In₆WO₁₂ (indium tungsten oxide) (space group R3̄), biaxial ε_∥ = +3%, (0001) plane by DFT-HSE06 => calculated direct gap E_g,dir 3.568 eV
Zn2SiO4 (space group I-42d), at 3 GPa by DFT-r2SCAN => lattice parameter along the a axis 6.965 Å, cell parameter along the c axis 6.404 Å, density ρ 4.764 g/cc, mean nearest-neighbour distance 1.723 Å, minimum distance from Si to its nearest neighbors 1.632 Å, maximum first-shell bond length around silicon 1.632 Å; vs expt.: Zn2SiO4 (I-42d) at ambient pressure: a = 7.007, c = 6.464 Å (diffraction structure refinement); Zn2SiO4 (willemite, R-3) at ambient pressure: density = 4 g/cm³
PbRaSO₆ (space group P312) by DFT-PBEsol => heat of formation -1.42 eV/atom
Sn₂P₂Te₅ (space group P3̄m1) by DFT (LDA) (remark: without LO-TO splitting) => highest-frequency Γ mode without LO–TO splitting 250 cm-1